Calculated properties

ordered Ga₀.₅Al₀.₅Bi (#160), Hᵢ⁰, 28-atom supercell, referenced to the pure elements / r2SCAN meta-GGA (remark: doubtful) / formation energy 1.2 eV
Cu₃AgCd₂I₈ (#5) / GGA-PBEsol / formation energy from the elements -0.5 eV atom⁻¹
NiCu (#141), (001) surface plane, film thickness 12.2 Å / HSE06 hybrid DFT (remark: doubtful) / workfunction 4.2 eV
RbAg2PS2Se2 (C2) / TPSSh / computed width of the largest electronic gap close to EF 1.744 eV / computed E_gap (HOMO-LUMO) 1.744 eV
1T-titanium(IV) sulfide / DFT-LDA / electronic density of states near the Fermi level (within about 0.4 eV) 0.266 states/eV per atom / highest Gamma-point phonon wavenumber of the calculated cell 394.6 cm⁻¹
ScPdIn₂ (#63), (001) surface plane, film thickness 10.9 Å / HSE06 hybrid DFT / computed bandgap 0.0 eV
K₂CuO₂ (#139), (110) surface plane, film thickness 10.9 Å / HSE06 hybrid DFT / computed bandgap 1.8 eV
ordered CdS₀.₆Se₀.₄ (#71), Bi_S (site 1 of 2), on 1 of 9 sublattice sites / r2SCAN meta-GGA / substitution energy E_sub 3.1 eV
MoAl₅ (#182), Mn_Mo, on 1 of 6 sublattice sites / r2SCAN meta-GGA / substitution energy E_sub 1.3 eV
VPd₂NiGe₂ (#11), (100) surface plane, film thickness 18.6 Å / GGA-PBEsol / electronic density of states near the Fermi level (within about 0.2 eV) 0.668 states/eV per atom
CoNi₃Si₄ (#26), (110) surface plane, film thickness 8.5 Å / GGA-PBEsol / workfunction 4.7 eV
PdNi₂P (#63), (001) surface plane, film thickness 6.5 Å / SCAN+rVV10 / workfunction 4.1 eV
NbInS₂, (112̄0) slab, ≈8 Å thick, Nb → Ta substitution at the outermost Nb sites / r2SCAN meta-GGA / workfunction 4.1 eV
Cu₈Sn (#139), (110) surface plane, film thickness 11.0 Å / r2SCAN+D3(BJ) / workfunction 4.5 eV
brannerite-type ZnV2O6 (C2/m) / r2SCAN meta-GGA / V/N 11 Å³ per atom; vs observed: ZnV2O6 (C2): volume 11.07 Å³/atom (diffraction)
Cu₁₀Sn₃ (#176), Au_Cu (site 2 of 4), on 1 of 20 sublattice sites / r2SCAN+rVV10 / electronic density of states near the Fermi level (within about 0.4 eV) 0.218 states/eV per atom
Fe₂NiAs (#82), (100) surface plane, film thickness 9.1 Å / HSE06 hybrid DFT (remark: doubtful) / workfunction 4.2 eV
MgMo₄Ir₅ (#123), V_Ir⁰ (site 3 of 3), 40-site supercell / GGA-PBEsol / electronic density of states near the Fermi level (within about 0.4 eV) 0.676 states/eV per atom
ordered Ga₀.₅Al₀.₅Cl₂ (#14), S_Cl (site 2 of 4), on 1 of 16 sublattice sites / SCAN+rVV10 (remark: doubtful: it includes the strain energy of another functional's geometry) / substitution energy E_sub 2.1 eV
TaPd₆Bi (#123), V_Ta⁰, 32-site supercell / PBEsol+DMFT / largest long-lived d-shell local moment in the paramagnetic state 0.018 μ_B / largest unscreened (instantaneous) d-shell local moment 0.742 μ_B
RbMgBi (P4/nmm), (100) surface, 9.9 Å film / WC / EA 2.8 eV
Ta₂VC₂ (#166), (112̄0) surface plane, film thickness 4.6 Å / r2SCAN+SOC (remark: doubtful: it includes the strain energy of another functional's geometry) / E_surf 3.5 J/m^2
AlInGa₁₀P₈As₄ (#8) / GGA-PBEsol / computed bandgap 1.0 eV
HgZnTe2 (P63mc), Ga substituting for Zn, 1 in 8 / r2SCAN meta-GGA (remark: doubtful: two programs disagree under PBEsol) / unit-cell edge length c 14.71 angstrom / mean distance between the dopant and its 4 nearest neighbours 2.780 angstrom
Cr₄BC (#97) / MN12-SX / electronic density of states near the Fermi level (within about 0.4 eV) 0.427 states/eV per atom
ThNAt (#129) / MS0 / mh* (harmonic average over directions) 0.427 mₑ
Ba₂Au₄AgGa₃ (#115) / optB88-vdW / electronic density of states near the Fermi level (within about 0.4 eV) 0.497 states/eV per atom
Y₄RuCu₂Zn (#166), (112̄0) surface plane, film thickness 12.2 Å / HSE06 hybrid DFT (remark: doubtful: it includes the strain energy of another functional's geometry) / E_surf 1.1 J/m^2
Ir₅Pt (#65), (010) surface plane, film thickness 11.6 Å / HSEsol (remark: doubtful) / electronic density of states near the Fermi level (within about 0.2 eV) 0.960 states/eV per atom
Fe4Co3Pd (I4/mmm) / r2SCAN meta-GGA (remark: doubtful: it relaxed to a cell whose proportions differ from the given one's by over 8%) / formation energy from the elements -0.1 eV atom⁻¹
Pd₃Au₃Ag₃InSn₅ (#146) / r2SCAN+SOC / electronic density of states near the Fermi level (within about 0.4 eV) 0.281 states/eV per atom
TeSe₂, S_Se in a sheet, on 1 of 24 sublattice sites / HISS / valence band maximum below the vacuum level 6.2 eV